| formula | symmetry | functional | remark | result | lab value |
|---|---|---|---|---|---|
| Be$_{4}$BP | I4$_{1}$/amd, tetragonal | r2SCAN | - | ΔE$_{f}$ -0.14 eV per atom | - |
| NiAs-type BaO | P63/mmc | HSE06 | - | ΔE$_{f}$ -2.53 eV per atom | BaO (Fm-3m): formation enthalpy -553.5 kJ/mol |
| As$_{2}$O$_{3}$ | Fdd2, orthorhombic | r²SCAN+rVV10 | - | atomic volume 17.6 Å³ per atom | As2O3 (P21/c): volume 15.74 Å³/atom (diffraction) |
| fluorite-type PbF$_{2}$ | - | PBE | - | ρ 7.54 g/cc; formation energy with respect to competing phases -229 meV per atom; cohesive energy E$_{c}$ 4.12 eV per atom | density 7.728 g/cm³ (cubic, single crystal); PbF2 (phase not stated): cohesive energy 3.51 eV per atom (heats of formation) |
| FeSi-type TcSi | - | r2SCAN | - | computed energy band gap 0.00 eV | - |
| Ca$_{3}$BN$_{3}$ | P4/mmm, tetragonal | HSE06 | - | computed minimum direct band gap 1.34 eV | - |
| TiMnO$_{4}$ | I4$_{1}$/a, tetragonal | r²SCAN+U | the magnetic order is undecided | magnetic moment per atom 0.00 μB/atom | - |
| Ca$_{2}$Cs$_{3}$Br$_{7}$ | I4/mmm, tetragonal | r²SCAN0 | - | ΔE$_{f}$ -2.30 eV per atom | - |